B3LYP gives Zr2SSe3 (P3m1) (on the lattice of Sn2SSe3) a calculated direct gap E_g,dir of 1.953 eV.

In experiments on LaCuOS (P4/nmm), the volume is 17.00 Å³/atom (diffraction). MACE-MPA-0 (machine-learned potential) gives LaCuOS (lanthanum copper oxysulfide) (P4/nmm) a volume per atom of 17.1 Å^3/atom.

Experiment gives LaN (Fm-3m) a volume of 18.50 Å³/atom (diffraction). r2SCAN meta-GGA predicts that rock-salt LaN (Fm-3m) has a volume per atom of 18.6 Å^3/atom.

DFT (PBEsol) predicts that beta-silicon nitride (P63/m) (-2.4% (10-10) biaxial strain, out-of-plane dimension fixed) has an average nearest-neighbor distance ⟨d_NN⟩ of 1.709 angstrom, a min. Si–1NN distance of 1.707 angstrom and a largest Si–ligand distance in the first coordination shell of 1.723 angstrom.

DFT (PBEsol) gives MgS (magnesium sulphide) (P63mc) ((11-20) plane strained biaxially by -2.25%) a hole effective mass (harmonic mean over directions) of 0.668 m_e, a strain energy of 5.039 meV atom⁻¹ and a mean in-plane stress (negative in compression) of -1.496 GPa.

DFT (PBEsol) predicts that W3ReS8 (P-6m2) has a DOS within ~0.4 eV of E_F of 0.247 states/eV per atom.

DFT (PBEsol) gives ZrWC2 (P4/mmm) a mass density of 11.03 g cm⁻³, an average nearest-neighbor distance ⟨d_NN⟩ of 2.224 angstrom, a length of lattice vector a of 3.181 angstrom, a unit-cell edge length c of 4.449 angstrom and a mean W-site bond distance (CN = 6) of 2.241 angstrom.

DFT (PBE) gives a freestanding sheet of HfVS4 (in-plane uniaxial ε = -1.6%, ⊥ shortest lattice translation) a magnetic moment per atom of 0.17 Bohr magnetons per atom.